DFT results

When scheelite zirconium germanate is calculated with r²SCAN, the calculated widest gap near the Fermi level is 4.594 eV and the calculated gap between filled and empty levels is 4.594 eV.

We ran r²SCAN on a Cd dopant on a Zn site (Cd$_{\mathrm{Zn}}$) in lithium niobate-type zinc metagermanate (1 in 8) and found that its calculated widest gap near the Fermi level is 2.338 eV and its calculated gap between filled and empty levels is 2.338 eV.

When the rubidium palladium hydride Rb$_{2}$PdH$_{6}$ (Fm$\bar{3}$m, no. 225) is calculated with HSE06, the calculated widest gap near the Fermi level is 4.500 eV and the calculated gap between filled and empty levels is 4.500 eV.

We ran HISS on a neutral Pb vacancy (next to 3 S and 3 Se) in Pb7SnS6Se2 (P-1) (32-atom cell) and found that its calculated widest gap near the Fermi level is 1.146 eV and its calculated gap between filled and empty levels is 1.146 eV.

When SrPSe$_{3}$ (P2$_{1}$/c, no. 14) is calculated with HSE06, the calculated widest gap near the Fermi level is 3.236 eV and the calculated gap between filled and empty levels is 3.236 eV.

When the calcium bismuth oxide Ca$_{4}$Bi$_{2}$O (I4/mmm, no. 139) is calculated with HSE06, the calculated widest gap near the Fermi level is 1.452 eV and the calculated gap between filled and empty levels is 1.452 eV.

When a Ga dopant on a Zn site (Ga$_{\mathrm{Zn}}$) (site 1 of 3) in cadmium mercury zinc sulfide Cd$_{2}$HgZn$_{3}$S$_{6}$ (P3m1, no. 156) (1 in 12) is calculated with HSE06, the calculated widest gap near the Fermi level is 1.312 eV and the calculated gap between filled and empty levels is 0.000 eV.

As measured, undoped MgSiP2 (chalcopyrite, I-42d) has a band gap of 2.34 eV (UV-vis-NIR transmittance). When a Sb dopant on a P site (Sb$_{\mathrm{P}}$) in chalcopyrite magnesium silicon phosphide (1 in 32) is calculated with rev-vdW-DF2, the calculated widest gap near the Fermi level is 1.196 eV and the calculated gap between filled and empty levels is 1.196 eV.